A neutral Al-on-As antisite defect (Al_As) in Al1 As1 (54-atom simulation cell) was studied in r²SCAN0 (remark: doubtful), where its calculated largest energy gap near the Fermi level equals 1.057 eV and its total spin moment per cell equals 2 μ_B. Experimentally, undoped Al1 As1 (F-43m) has a band gap of 2.16 eV.